| formula | space group | case | theory | calculated band gap [eV] | experiment |
|---|---|---|---|---|---|
| 6H-SiC | P63mc | +1.5% uniaxial strain along [0001] | PBE0@PBE | 3.50 | unstrained SiC (6H, P63mc): band gap = 3.03 eV |
| SnO2 | I-42d | - | GGA-PBEsol | 2.31 | SnO2 (phase not stated): band gap = 3.6 eV (bulk, approximate) |
| B1 strontium sulfide | - | sheared by +1.5% between the [001] and [110] axes | PBE+D3 | 2.43 | unstrained SrS (Fm-3m): band gap = 4.1 eV (298 K) |
| MgO | Fm-3m | at 4.5 GPa | GW (G0W0@PBE) | 7.49 | MgO (Fm-3m) at ambient pressure: band gap = 7.7 eV (approximate) |
| CuAl3 | R-3m | - | LDA | 0.00 | - |
| B2 MgY | Pm-3m | +2.4% uniaxial strain along [110] | GGA-PBE | 0.00 | - |
| ScInN2 | P4/mmm | under biaxial strain of -3% in the (001) plane | GW (G0W0@PBE) | 1.33 | - |
| CdPbSe2 | P-4m2 | - | revPBE | 0.86 | - |
| ScGaAlN3 | P3m1 | - | r²SCAN+rVV10 | 1.77 | - |
| antifluorite potassium selenide | Fm-3m | - | HSE06@PBE | 3.05 | - |
| lanthanum aluminum germanide | I41md | at 0.5 gigapascals | r²SCAN | 0.00 | LaAlGe (body-centred tetragonal, LaPtSi type, I41md) at ambient pressure: band gap = 0 eV (metallic, no gap) |
| rock salt rubidium chloride | Fm-3m | - | PBE0@PBE | 7.11 | band gap = 8.29 eV |